DFT results

Measurements on AgInW2O8 (P2/c) find a band gap of 3.12 eV (nanostructure, UV-vis diffuse reflectance). Calculations on AgInW2O8 [P2/c, No. 13] with HSE06 yield a computed band-gap energy of 3.5 eV.

Calculations on Ba4Ga6O13 [Iba2, No. 45] with HSE06 yield an E_f of -2.2 eV per atom.

Calculations on a (102) slab of Zr6RuO [P-1, No. 2] with r2SCAN yield an electron work function of 3.6 eV.

With r2SCAN, we obtain for a (301) slab of FeCo4Ni4 [I4/mmm, No. 139] a surface energy σ of 2.2 J m⁻².

With RPBE, we obtain for the (211) surface of YMg4Ga2 [P42/mnm] an adsorption energy of intact H2 (RPBE) of -0.08 eV.

Calculations on Cd5SeS4 [Cmc21, No. 36] with r2SCAN+rVV10 yield a shear modulus G of 15 GPa and an elastic modulus (E) of 43 GPa.

With r2SCAN, we obtain for Mg6ZrS8 [Fm-3m, No. 225] an elongation of the Wulff shape of 1, a flatness of the equilibrium crystal shape of 1, an average surface energy of the equilibrium crystal shape of 0.509 J m⁻² and an energy of formation of a 5 nm nanocrystal of -1.598 eV per atom.

Calculations on the (111) surface of L12 Pd3Au [Pm-3m] with r2SCAN yield a surface energy σ of 1.4 J m⁻².

Calculations on tetragonal V2O(PO4) with r2SCAN yield a shear modulus G of 96 GPa and an elastic modulus (E) of 244 GPa.

With r2SCAN, we obtain for Zr4CuAl [I422, No. 97] a density of 6.32 g/cm^3, a decomposition energy (negative if stable) of 28 meV/atom, a crystal binding energy relative to isolated atoms of 5.28 eV per atom and a DOS at the Fermi level of 0.68 per eV per atom.

Calculations on CaCrF6 [R-3] with r2SCAN+U yield an incompressibility of 12 GPa.

Calculations on MnPd4 [I4/m, No. 87] with r2SCAN yield an average formation energy E_f for a vacancy set of 1.38 eV.

Calculations on SrZn2O3 [Immm, No. 71] with HSE06 yield a volume per atom of 12 A^3/atom.

Calculations on Bi(N3)3 [P-1, No. 2] with G0W0@r2SCAN (with r2SCAN's spin-orbit coupling added) yield a computed spin-orbit-corrected G0W0 minimum direct gap of 3.39 eV and a computed offset of the smallest direct gap above the band gap in G0W0 with SOC of 0.04 eV.

With r2SCAN, we obtain for ErCoSi [Pnma, No. 62] a volume per atom of 16 A^3/atom.

Calculations on Li24CoNb7O32 [Cm, No. 8] with HSEsol yield a density of 4.05 g/cm^3 and a decomposition energy (negative if stable) of 27 meV/atom.